C26H36N4O8Zn (P-1)
functional: r2SCAN+rVV10
V/N: 8.6 A^3/atom

(H3O)2H2P2O6 (Pccn)
functional: r2SCAN+rVV10
V/N: 9.5 A^3/atom
observed: volume 10.03 Å³/atom (diffraction)

CaLa2Rh (R3m, No. 160)
functional: r²SCAN
V/N: 36.7 A^3/atom

MnCr3P6Te2O24 (P1, No. 1)
functional: r2SCAN+U
V/N: 12.6 A^3/atom

Y6Cu5Zn (Cmmm)
functional: r²SCAN
V/N: 21.1 A^3/atom

TbPaGe2O8 (I-4m2, No. 119)
functional: r²SCAN
V/N: 13.2 A^3/atom

BN2S2OF7 (P2_1/m, No. 11)
functional: r2SCAN+rVV10
V/N: 12.8 A^3/atom

Mn5Fe5C4 (P1, No. 1)
functional: r²SCAN
V/N: 9.8 A^3/atom

C10H10O6 (C2/c, No. 15)
functional: r2SCAN+rVV10
V/N: 8.7 A^3/atom

Na2AgPdBr6 (P1, No. 1)
functional: r2SCAN+rVV10
V/N: 26.4 A^3/atom

PbCu4(AsO4)3 (P-1, No. 2)
functional: r²SCAN
V/N: 12.5 A^3/atom

Ca2Zn3Ga4Si (P-4m2, No. 115)
functional: r²SCAN
V/N: 18.6 A^3/atom